| compound | space group | case | functional | B0 [GPa] | experiment |
|---|---|---|---|---|---|
| Ti8NbGa2SbH3 | P4/mmm | - | DFT (r2SCAN) | 134 | - |
| Ca2Cu | Pnma | - | r2SCAN+rVV10 | 26 | - |
| NaPrGeTeS2 | P3m1 | - | r2SCAN+rVV10 | 41 | - |
| SrTe2 | Pa-3 | - | DFT (r2SCAN) | 27 | - |
| Cu2Ge3As2Te2 | Imm2 | - | r2SCAN+rVV10 | 66 | - |
| Fe2Al3Si | Fd-3m | - | DFT (r2SCAN) | 135 | - |
| Rb3Li4Mg4H5F10 | Cmmm | - | r2SCAN+rVV10 | 60 | - |
| MnB4 | Pnnm | - | DFT (r2SCAN) | 280 | MnB4 (monoclinic, Peierls-distorted, P21/c): bulk modulus = 254 GPa (synchrotron powder X-ray diffraction in diamond anvil cell) |
| Li4MgZr15N20 | Pm | - | DFT (r2SCAN) | 220 | - |
| WCoPt | Imm2 | - | DFT-PBEsol | 310 | - |
| LiRu7Rh4 | P-6m2 | - | DFT-PBEsol | 246 | - |
| YMgPt2 | P4/mmm | - | DFT (r2SCAN) | 123 | - |
| MoPt2-type WPt2 | - | - | DFT (r2SCAN) | 316 | - |
| CsCl-type CoBe | - | treated as non-magnetic | DFT (r2SCAN) | 217 | - |
| corundum-type Ga2O3 | - | - | DFT (r2SCAN) | 235 | bulk modulus = 220 GPa (powder, synchrotron X-ray diffraction in a diamond-anvil cell) |
| As2S3 | P31 | - | r2SCAN+rVV10 | 15 | As2S3 (amorphous): bulk modulus = 13 GPa |